Computed values

As measured, Si (Fd-3m) has a highest zone-centre phonon of 15.56 THz (diamond, Raman spectroscopy). B3LYP gives diamond cubic Si (Fd-3m, no. 227) (remark: without LO-TO splitting) a highest optical phonon frequency at Γ of 518 cm-1.
r2SCAN+D4 predicts that RbFeMo2O8 (rubidium iron molybdenum oxide) (P-3m1, no. 164) (remark: without LO-TO splitting) has a highest optical phonon frequency at Γ of 978 cm-1.
PBE+U predicts that orthorhombic YFeO3 (remark: without LO-TO splitting) has a highest optical phonon frequency at Γ of 598 cm-1.
Experiment gives PbMoO4 (I41/a) a highest zone-centre phonon of 876 cm⁻¹ (tetragonal wulfenite, powder, Raman spectroscopy). AM05 predicts that wulfenite (PbMoO4) (remark: without LO-TO splitting) has a highest optical phonon frequency at Γ of 870 cm-1.
Experiment gives Ta4AlC3 (P63/mmc) a highest zone-centre phonon of 685 cm⁻¹ (α, highest Raman-active mode, E1g, Raman spectroscopy). DFT (r2SCAN) gives Ta4AlC3 MAX phase (remark: without LO-TO splitting) a highest optical phonon frequency at Γ of 680 cm-1.
Experiment gives NaI (Fm-3m) a highest zone-centre phonon of 115 cm⁻¹ (film, far-infrared transmission). rev-vdW-DF2 gives NaI (sodium iodide) (Fm-3m, no. 225) (remark: without LO-TO splitting) a highest optical phonon frequency at Γ of 118 cm-1.
Experimentally, FePS3 (C2/m) has a highest zone-centre phonon of 580 cm⁻¹ (at room temperature, by Raman scattering, on a single crystal). optB88-vdW predicts that FePS3 (C2/m, no. 12) (remark: without LO-TO splitting) has a highest optical phonon frequency at Γ of 516 cm-1.
In experiments on FeSi (P213), the highest zone-centre phonon is 466 cm⁻¹ (cubic, single crystal, 20 K, infrared reflectivity with Kramers-Kronig analysis). r2SCAN+rVV10 gives epsilon-FeSi (remark: without LO-TO splitting) a highest optical phonon frequency at Γ of 463 cm-1.